Calculated properties

Within r2SCAN, of the electrons alone, at long wavelengths, RbAgSe (space group Pnma) is found to have a linear birefringence of 0.331 and a refractive index n of 1.907.

Within r2SCAN, of the electrons alone, at long wavelengths, petedunnite (CaZnSi2O6) is found to have a linear birefringence of 0.039 and a refractive index n of 1.752. Experiment gives it a refractive index of 1.72 (powder, at 589 nm, middle principal value, optical microscopy).

Within r2SCAN, of the electrons alone, at long wavelengths, CsK2Au3Sb2 (space group R-3m, No. 166) is found to have a linear birefringence of 0.290 and a refractive index n of 2.986.

Rb2LiYF6 (space group Fm-3m, No. 225) was studied in HSE06, of the electrons alone, at long wavelengths, where its linear birefringence equals 0.000 and its refractive index n equals 1.440.

Within r2SCAN, of the electrons alone, at long wavelengths, barite-type strontium sulfate is found to have a linear birefringence of 0.012 and a refractive index n of 1.646. Experimentally, it has a size of the birefringence of 0.009 (celestine, at 589 nm, gamma minus alpha) and a refractive index of 1.622 (celestine).

Within r2SCAN, of the electrons alone, at long wavelengths, strontium hexaborate (space group P3_1, No. 144) is found to have a linear birefringence of 0.073 and a refractive index n of 1.532.

SbS2 (space group C2/m, No. 12) was studied in r2SCAN, of the electrons alone, at long wavelengths, where its linear birefringence equals 0.982 and its refractive index n equals 3.039.

LuB3O6 (space group Ibam, No. 72) was studied in r2SCAN, of the electrons alone, at long wavelengths, where its linear birefringence equals 0.034 and its refractive index n equals 1.765.

Within r2SCAN, of the electrons alone, at long wavelengths, Li2GeTe2 (space group P-3m1, No. 164) is found to have a linear birefringence of 0.629 and a refractive index n of 3.330.

Within r2SCAN, of the electrons alone, at long wavelengths, Sc3AsO6 (space group P-3, No. 147) is found to have a linear birefringence of 0.148 and a refractive index n of 2.029.

Within r2SCAN, of the electrons alone, at long wavelengths, Rb2TeS4 (space group C2/m, No. 12) is found to have a linear birefringence of 0.856 and a refractive index n of 2.378.

Within r2SCAN, of the electrons alone, at long wavelengths, NaSrB5O9 (space group P1, No. 1) is found to have a linear birefringence of 0.074 and a refractive index n of 1.515.

Within r2SCAN, of the electrons alone, at long wavelengths, antifluorite sodium oxide is found to have a linear birefringence of 0.000 and a refractive index n of 1.685.

Within HSE06, of the electrons alone, at long wavelengths, PbBiO2Cl (space group Cmcm) is found to have a linear birefringence of 0.117 and a refractive index n of 2.217.

Within r2SCAN, of the electrons alone, lead iodide (space group Pnnm, No. 58) is found to have a linear birefringence of 0.037 and a refractive index n of 2.450. Experiment gives PbI2 (P-3m1) a refractive index of 2.7.

Ra3BaI8 (space group Pm-3m, No. 221) was studied in r2SCAN, of the electrons alone, where its linear birefringence equals 0.000 and its refractive index n equals 1.869.

Zn4B6O13 (space group I-43m, No. 217) was studied in r2SCAN, of the electrons alone, at long wavelengths, where its linear birefringence equals 0.000 and its refractive index n equals 1.763. When it is measured, the refractive index is 1.7464 (at 589 nm).

InGaSe2 (space group Pmn2_1, No. 31) was studied in r2SCAN, of the electrons alone, at long wavelengths, where its linear birefringence equals 0.650 and its refractive index n equals 3.190.

Within r2SCAN, of the electrons alone, at long wavelengths, RbYHgS3 (space group P21/m) is found to have a linear birefringence of 0.363 and a refractive index n of 2.138.

RbBF4 (space group I41/amd) was studied in r2SCAN, of the electrons alone, at long wavelengths, where its linear birefringence equals 0.002 and its refractive index n equals 1.373. In experiments on RbBF4 (Pnma), the refractive index is 1.333 (at 589 nm).

CsCuMgS2 (space group I-4m2) was studied in r2SCAN, of the electrons alone, where its linear birefringence equals 0.145 and its refractive index n equals 2.139.

Li2Be(CN2)2 (space group I-42d) was studied in HSE06, of the electrons alone, at long wavelengths, where its linear birefringence equals 0.445 and its refractive index n equals 1.628.

HfS2 (space group Pa-3) was studied in r2SCAN, of the electrons alone, at long wavelengths, where its linear birefringence equals 0.000 and its refractive index n equals 3.329. When HfS2 (P-3m1) is measured, the refractive index is 2.49.

Within r2SCAN, of the electrons alone, at long wavelengths, Cs2K7O3I3 (space group P4/mmm, No. 123) is found to have a linear birefringence of 0.043 and a refractive index n of 1.747.

NaAuSe (space group Pnma, No. 62) was studied in r2SCAN, of the electrons alone, at long wavelengths, where its linear birefringence equals 0.803 and its refractive index n equals 2.471.

Within HSE06, of the electrons alone, at long wavelengths, NaBeH3 (space group P2_12_12_1, No. 19) is found to have a linear birefringence of 0.086 and a refractive index n of 1.662.

Within r2SCAN, of the electrons alone, at long wavelengths, Na2LiAlF6 (space group Fm-3m, No. 225) is found to have a linear birefringence of 0.000 and a refractive index n of 1.378.

Pb2BrCl3 (space group R3m, No. 160) was studied in r2SCAN, of the electrons alone, where its linear birefringence equals 0.009 and its refractive index n equals 2.118.

KPd2Se3 (space group R-3m) was studied in r2SCAN, of the electrons alone, at long wavelengths, where its linear birefringence equals 1.371 and its refractive index n equals 3.310.

Within r2SCAN, of the electrons alone, at long wavelengths, Si2B2O7 (space group P1, No. 1) is found to have a linear birefringence of 0.095 and a refractive index n of 1.524.

Within r2SCAN, of the electrons alone, at long wavelengths, SnBi2Po2Te2 (space group R-3m, No. 166) is found to have a linear birefringence of 0.713 and a refractive index n of 6.487.

TlBiS2 (space group R-3m) was studied in r2SCAN, of the electrons alone, at long wavelengths, where its linear birefringence equals 0.080 and its refractive index n equals 3.605.